Simulation summary

AgCu8 (I4/mmm), +0.8% biaxial strain in the (001) plane by PET-OMAD-S (machine-learned potential) => atomic volume 12 Å^3/atom
Ni2ZnGe (Fm-3m) by PBEsol+DMFT => largest paramagnetic-state d-shell local moment at long times 0.049 μB, instantaneous d-shell moment (maximum over sites) 0.925 μB, m*/m_band 1.210
Al3Co2Sr (P6/mmm, No. 191) by MS-B86bl => E_form -0.2 eV per atom
KGaSi (P63/mmc) by r2SCAN meta-GGA => atomic volume 27 Å^3/atom
PdPtTe4 (P-3m1, No. 164) by DFT (PBEsol) (remark: doubtful: the average over energy may be far from the value at the Fermi level itself, and can even change the other way) => near-Fermi-level density of states (DOS, window half-width ≈ 0.2 eV) 0.456 states/eV per atom
In3VNi2Se6 (P-62m) by MACE-MPA-0 (machine-learned potential) => bulk elastic modulus 43 GPa
Mg8SSeTe6 (Pm, No. 6), +2% strain along the [010] axis, no transverse cell relaxation by PET-MAD-S 1.6+D3(BJ) (machine-learned potential) => softest optical mode frequency at q = 0 (negative if unstable) 43.87 cm-1
CdZn4Se5 (R3m), -1.5% biaxial strain in the (0001) plane by Stillinger-Weber (force field) (remark: without LO-TO splitting) => highest phonon wavenumber at q = 0 (without LO–TO splitting) 336 cm-1
wurtzite beryllium telluride by evGW0@r2SCAN => calculated direct gap Eg,dir 4.056 eV [observed: BeTe (F-43m): smallest direct gap 4.1 eV (298 K)]
CdO6TeZn2 (R3, No. 146) by r2SCAN-L (remark: doubtful) => hole effective mass (harmonic mean over directions) 2.112 m0
Ba2O6SeSr (Fm-3m, No. 225) by r2SCAN meta-GGA => lattice parameter along the a axis 8.378 Å, calculated density 6.067 g/cm³, average distance from each atom to its closest neighbor 2.101 Å
CMoTi2 (C2/m, No. 12) by MACE-MPA-0 (machine-learned potential) => softest optical mode frequency at q = 0 (negative if unstable) 116.5 cm-1
D022 tantalum trialuminide, biaxial ε∥ = +1%, (001) plane by r2SCAN meta-GGA => softest optical mode frequency at q = 0 (negative if unstable) 162.7 cm-1
Br2O2Sr2Zn (C2/m, No. 12) by DFT (PBEsol) => E_form -2.3 eV per atom
double perovskite Ba2ErO6Sb by WC => near-Fermi-level density of states (DOS, window half-width ≈ 0.2 eV) 1.585 states/eV per atom, electron spin polarization in an energy window around EF -100 %, highest spin moment of any atom 2.839 μB
monoclinic aluminum niobate by DFT (PBEsol) => softest optical mode frequency at q = 0 (negative if unstable) 120.2 cm-1, mean κ_lat (T = 300 K) 15.96 W m-1 K-1, lattice thermal conductivity (κxx + κyy + κzz)/3 at 300 K with one isotope per element 15.97 W m-1 K-1 [observed: thermal conductivity 2 W/(m K) (polycrystal, 90.6% dense, 298 K, laser flash with DSC heat capacity)]